Calculated properties

Within PBEsol, MnNi3Te2Se2 in Cmm2 is found to have a density of states within about 0.2 eV of the Fermi level of 0.579 states/eV per atom, a shear modulus (Hill average) of 22.75 GPa, a Young's modulus (Hill average) of 60.21 GPa, a Poisson's ratio (Hill average) of 0.323, a longitudinal speed of sound in a polycrystal of 3.601 km/s and a transverse speed of sound in a polycrystal of 1.840 km/s.
Within PBEsol, Rh3Co5 in I-4m2 is found to have a net moment of 1.13 μB per atom.
Ti4CoSe8 in C2/m (in the Ti4CoS8 lattice) was studied in PBEsol, where its theoretical band gap equals 0.00 eV.
Within RPA@r²SCAN, Ta4ZnPbC2 in P-6m2 is found to have an energy of formation of -0.32 eV per atom.
wurtzite MgTe in P63mc (-1.5% uniaxial strain along [11-20]) was studied in PET-OMat-S+D3(BJ) (machine-learned potential), where its volume equals 32.9 Å³ per atom. In the lab, unstrained MgTe (P63mc) shows a volume of 33.00 Å³/atom (diffraction).
melilite-type Ba2CuGe2O7 was studied in HSE06, where its net moment equals 0.08 μB per atom.
Within DD-r²SCANH, TlMgSbBr6 in P312 is found to have a theoretical smallest direct gap of 4.102 eV.
Within TM, W3ZrS7Te in P3m1 (at a pressure of 1 GPa) (remark: doubtful: the average over energy may be far from the value at the Fermi level itself, and can even change the other way) is found to have a density of states within about 0.4 eV of the Fermi level of 0.159 states/eV per atom.
Within HSE06, B2 plutonium monoselenide is found to have a volume of 23.6 Å³ per atom. Measurements on PuSe (Fm-3m) find a volume of 24.05 Å³/atom (diffraction).
MgCu2SiTe4 in I-42m was studied in TASK, where its hole mass (harmonic mean over directions) equals 0.373 m_e.
Sc2S3 in Fddd was studied in SevenNet-l3i5 (machine-learned potential), where its volume equals 21.5 Å³ per atom.
Within HSE06, BaNiO2 in Cmcm (+2.4% isotropic strain within the (100) plane) is found to have a theoretical smallest direct gap of 3.016 eV, a hole mass (harmonic mean over directions) of 1.880 m_e and a mean in-plane stress, positive in tension of 4.019 GPa.